Simulation summary

At the HSE06 level, Cs$_{2}$HgF$_{5}$ (P4/mmm) shows an enthalpy of formation of -2.0 eV/atom.

At the r2SCAN level, RuCuGa2 (Fm-3m) shows an enthalpy of formation of -0.1 eV/atom.

According to r²SCAN+rVV10, NiGe$_{2}$ (Pnnm) has an enthalpy of formation of -0.1 eV/atom.

At the PBEsol level, Ba$_{4}$MgTe$_{5}$ (R$\bar{3}$m) shows an enthalpy of formation of -1.6 eV/atom.

According to TM, In$_{2}$SbS (P4/mmm) has an enthalpy of formation of -0.3 eV/atom.

At the optB86b-vdW level, LaTlOSe$_{2}$ (Aem2) (remark: doubtful: it includes the strain energy of another functional's geometry) shows an enthalpy of formation of -1.7 eV/atom.

According to SevenNet-l3i5+D3(BJ) (machine-learned potential), Rb2TlPO4 (I-42m) has an enthalpy of formation of -1.9 eV/atom.

At the PET-OMat-S (machine-learned potential) level, Hf$_{2}$W$_{3}$CN$_{4}$ (P3m1) shows an enthalpy of formation of -0.8 eV/atom.

According to r²SCAN+rVV10, BaSr$_{2}$Tl$_{3}$S$_{3}$Cl$_{3}$ (Cm) has an enthalpy of formation of -1.9 eV/atom.

At the PBEsol level, BaCu$_{2}$BP (I4mm) shows an enthalpy of formation of -0.1 eV/atom.

According to r²SCAN+SOC, Rb2NaInI4 (P2/m) (remark: doubtful: it includes the strain energy of another functional's geometry) has an enthalpy of formation of -1.4 eV/atom.

At the SCAN+rVV10 level, Li$_{2}$TiO$_{3}$ (Cmmm) shows an enthalpy of formation of -3.0 eV/atom. In the lab, Li2TiO3 (C2/c) shows a formation enthalpy of -1670.7 kJ/mol (298.15 K).

According to PBEsol, Mg$_{2}$Sb$_{2}$O$_{7}$ (C2/m) has an enthalpy of formation of -1.8 eV/atom.

At the TPSS level, Ti$_{2}$PtAl$_{3}$ (R$\bar{3}$m) (remark: doubtful: it includes the strain energy of another functional's geometry) shows an enthalpy of formation of -0.7 eV/atom.

According to PET-OMAD-S (machine-learned potential), CuAu-ordered CuInS$_{2}$ (P$\bar{4}$m2) has an enthalpy of formation of -0.5 eV/atom. In the lab, CuInS2 (I-42d) shows a formation enthalpy of -221.7 kJ/mol.

According to LDA, Al$_{2}$In$_{2}$AsBi$_{3}$ (Pmm2) has an enthalpy of formation of -0.1 eV/atom.

According to PBEsol, GaAsO$_{3}$ (R3m) has an enthalpy of formation of -1.5 eV/atom.

According to r2SCAN, Mg$_{3}$Cd$_{3}$Se$_{2}$Te$_{4}$ (P3m1) has an enthalpy of formation of -0.9 eV/atom.

According to PET-OMat-S (machine-learned potential), AgIrZn2 (I-4m2) has an enthalpy of formation of 0.0 eV/atom.

At the LDA level, ordered Hf$_{0.5}$Zr$_{0.5}$STe (P$\bar{3}$m1) shows an enthalpy of formation of -1.3 eV/atom.

At the PBEsol level, In4AlN4Sb (R3m) shows an enthalpy of formation of -0.1 eV/atom.

According to HSE06, K$_{2}$AuBi (Cmcm) has an enthalpy of formation of -0.5 eV/atom.

According to r2SCAN, Zr$_{2}$LiAu (P4/mmm) has an enthalpy of formation of -0.2 eV/atom.

At the MACE-MPA-0 (machine-learned potential) level, HfTi$_{2}$NbN$_{4}$ (P3m1) shows an enthalpy of formation of -1.6 eV/atom.